{"formula": "HfZr2Se6", "sg": "P-3m1", "xc": "r²SCAN", "volume [Å³/atom]": 26.8}
{"formula": "AuSc₃O₆ (gold scandium oxide)", "sg": "Pbca, no. 61", "xc": "r²SCAN", "volume [Å³/atom]": 12.4}
{"formula": "Mg3Ru2", "sg": "P4132", "xc": "r²SCAN", "volume [Å³/atom]": 16.5, "experimental value": "volume = 16.63 Å³/atom (diffraction)"}
{"formula": "olivine-type Mg₂SiS₄", "sg": "Pnma, no. 62", "xc": "r²SCAN", "volume [Å³/atom]": 20.0}
{"formula": "LaIr2O6", "sg": "P-31m", "xc": "r²SCAN", "volume [Å³/atom]": 13.6}
{"formula": "Mn₂Be₃B₂ (manganese beryllium boride)", "sg": "C2/m, no. 12", "xc": "r²SCAN", "volume [Å³/atom]": 8.0}
{"formula": "half-Heusler TiPdSn", "sg": "F-43m", "xc": "HSE06", "volume [Å³/atom]": 19.4}
{"formula": "ordered Cd₀.₈₇₅Zn₀.₁₂₅Te", "sg": "F4̄3m, no. 216", "xc": "r²SCAN+rVV10", "volume [Å³/atom]": 33.7}
{"formula": "cubic thorium dioxide", "xc": "r²SCAN", "volume [Å³/atom]": 14.7, "experimental value": "volume = 14.57 Å³/atom (diffraction)"}
{"formula": "ordered NaAlTe₀.₅S₁.₅", "sg": "C2, no. 5", "xc": "r²SCAN", "volume [Å³/atom]": 24.9}
{"formula": "Ca₂CuGe₂ (calcium copper germanide)", "sg": "C2/m, no. 12", "xc": "r²SCAN", "volume [Å³/atom]": 21.2}
{"formula": "BaTe₂O₆", "sg": "Cmcm, no. 63", "xc": "r²SCAN", "volume [Å³/atom]": 14.7}
{"formula": "SrPbTi₂O₆ (strontium lead titanium oxide)", "sg": "I4mm, no. 107", "xc": "r²SCAN", "volume [Å³/atom]": 12.3}
{"formula": "SrFeSbO₅", "sg": "Pbam, no. 55", "xc": "r²SCAN+U", "volume [Å³/atom]": 13.2}
{"formula": "C16H10N2", "sg": "P21/c", "xc": "r²SCAN+D4", "volume [Å³/atom]": 10.0}
{"formula": "PdPS (palladium phosphide sulfide)", "sg": "Pbcn, no. 60", "xc": "r²SCAN+rVV10", "volume [Å³/atom]": 18.1}
{"formula": "TmNiI (thulium nickel iodide)", "sg": "P3̄m1, no. 164", "xc": "r²SCAN+rVV10", "volume [Å³/atom]": 25.6}
{"formula": "NbVCl₆ (niobium vanadium chloride)", "sg": "P2/m, no. 10", "xc": "r²SCAN+U+rVV10", "volume [Å³/atom]": 23.4}
{"formula": "Ta-Fe-Os compound Ta₄Fe₃Os", "sg": "Pmmm, no. 47", "case": "ISPIN = 1", "xc": "r²SCAN", "volume [Å³/atom]": 14.5}
{"formula": "Ce-Ni-Ga compound Ce₃Ni₆Ga₅", "sg": "Immm, no. 71", "xc": "r²SCAN", "volume [Å³/atom]": 16.1}
{"formula": "CrZrSe₄ (chromium zirconium selenide)", "sg": "P3m1, no. 156", "xc": "r²SCAN+rVV10", "volume [Å³/atom]": 23.5}
{"formula": "BaNi8As4", "sg": "I4/m", "xc": "r²SCAN", "volume [Å³/atom]": 14.8}
{"formula": "Sr2PbO4-type cadmium stannate", "xc": "r²SCAN+rVV10", "volume [Å³/atom]": 12.6, "experimental value": "volume = 12.51 Å³/atom (diffraction)"}
{"formula": "Cs₄AsH", "sg": "Pmmm, no. 47", "xc": "HSE06", "volume [Å³/atom]": 64.0}
{"formula": "Zr₃S₄ (zirconium sulfide)", "sg": "Cmmm, no. 65", "xc": "r²SCAN", "volume [Å³/atom]": 19.7}
{"formula": "Sr₃GeBr₂", "sg": "Immm, no. 71", "xc": "r²SCAN", "volume [Å³/atom]": 34.1}
{"formula": "BaIn4Se7", "sg": "Pmn21", "xc": "HSE06", "volume [Å³/atom]": 31.8}
{"formula": "MnAl5", "sg": "P-62m", "xc": "r²SCAN", "volume [Å³/atom]": 14.9}
{"formula": "Ca₂BN₂F", "sg": "Pnma, no. 62", "xc": "r²SCAN", "volume [Å³/atom]": 13.8, "experimental value": "volume = 13.91 Å³/atom (diffraction)"}
{"formula": "SrCoRuO5", "sg": "C2/c", "xc": "r²SCAN", "volume [Å³/atom]": 12.8}
{"formula": "Ti₄AlSi₇ (titanium aluminum silicide)", "sg": "I4̄m2, no. 119", "xc": "r²SCAN", "volume [Å³/atom]": 14.4}
{"formula": "Y₂CuGe₄ (yttrium copper germanide)", "sg": "Amm2, no. 38", "xc": "r²SCAN", "volume [Å³/atom]": 19.7}